| formula | space group | case | functional | result | lab value |
|---|---|---|---|---|---|
| tetragonal Al5NP4 | I-4 | - | MGGAC | calculated smallest direct gap 2.298 eV | - |
| tetragonal Sr3In2O5Se | P4/mmm | - | HSE12s | calculated smallest direct gap 2.085 eV; shear modulus (Hill average) 31.35 GPa; Young's modulus (Hill average) 84.37 GPa; elastic constant C11 166.5 GPa; elastic constant C12 121.4 GPa; elastic constant C13 49.43 GPa | - |
| PbCl2 | P21/m | +1% biaxial strain in the (100) plane | HSE06 | calculated smallest direct gap 4.731 eV; energy relative to the unstrained cell 0.567 meV/atom; mean in-plane stress, positive in tension 0.286 GPa | unstrained PbCl2 (orthorhombic, Pnma): band gap 4.88 eV (298 K) |
| orthorhombic Ba2WO5 | Pnma | - | DSH | calculated smallest direct gap 5.548 eV | band gap 3.9 eV (powder, UV-vis diffuse reflectance) |
| Sn2S3Se | P-1 | +0.8% biaxial strain in the (100) plane | rVV10 | calculated smallest direct gap 0.491 eV | - |
| cubic dimagnesium silicide | Fm-3m | 3 GPa | HSE12s | calculated smallest direct gap 2.690 eV | Mg2Si (antifluorite, Fm-3m) at ambient pressure: smallest direct gap 2.27 eV (E0 transition at k = 0, tentative assignment, electroreflectance) |
| monoclinic ordered Sr2Cd0.5Hg0.5As2 | Cm | under biaxial strain of +1% in the (001) plane, other dimensions fixed | PBEsol | calculated smallest direct gap 0.236 eV | - |
| cubic YRhS | F-43m | - | HSE12 | calculated smallest direct gap 0.550 eV | - |
| monoclinic Ag2CdSnSTe3 | Cm | uniaxially strained by -3% along [010] | evGW0@r²SCAN | calculated smallest direct gap 0.541 eV | - |
| cubic LiZrPtIn | F-43m | - | HSE06 | calculated smallest direct gap 2.117 eV | - |
| AgAlSnS4 | I-4 | +1.6% biaxial strain in the (001) plane, other dimensions held | B1WC | calculated smallest direct gap 2.777 eV | - |
| tetragonal Na2CsNbO4 | I-42m | - | HSE06 | calculated smallest direct gap 5.460 eV | - |
| orthorhombic CuNCO | Cmcm | - | HSE06+D3 | calculated smallest direct gap 3.536 eV | - |
| orthorhombic antimony(III) sulfide | Pmn21 | - | r²SCAN0 | calculated smallest direct gap 2.920 eV | Sb2S3 (Pnma): smallest direct gap 1.72 eV (single crystal, direct, optical absorption) |
| trigonal ordered Hf0.8Ti0.2S1.2Se0.8 | P3m1 | uniaxially strained by +0.5% along [1-100] | GLLB-SC | calculated smallest direct gap 0.885 eV | - |
| tetragonal Cs2GeCl4Br2 | I4/mmm | - | r²SCAN+D3(BJ) | calculated smallest direct gap 2.125 eV | - |
| hexagonal ordered InGa0.5Al0.5O3 | P-6m2 | - | PBE0 | calculated smallest direct gap 4.538 eV | - |
| trigonal ordered Sc0.5In0.25Al0.25N | P3m1 | - | HSE06 | calculated smallest direct gap 2.771 eV | - |
| hexagonal ordered Mg0.5Zn0.5O | P-6m2 | 8 GPa | PBEsol+D3(BJ) | calculated smallest direct gap 2.140 eV | Mg0.5Zn0.5O (alloy, P63mc): band gap 4.5 eV (film) |
| monoclinic ZnInGaZrN4 | Pm | - | HISS+SOC | calculated smallest direct gap 2.324 eV | - |
| orthorhombic BaGa2S2Se2 | Cccm | - | PBEsol | calculated smallest direct gap 2.171 eV | - |
| CdMgO2 | P4/mmm | - | PBEsol | calculated smallest direct gap 1.999 eV | - |
| SrNbNO2 | P4mm | on the lattice of BaNbNO2 | HSE06 | calculated smallest direct gap 3.102 eV | unstrained SrNbNO2 (perovskite, I4/mcm): band gap 1.8 eV (powder, UV-vis diffuse reflectance spectroscopy) |
| monoclinic LiPbCl3 | Pm | - | HSE06 | calculated smallest direct gap 4.903 eV | - |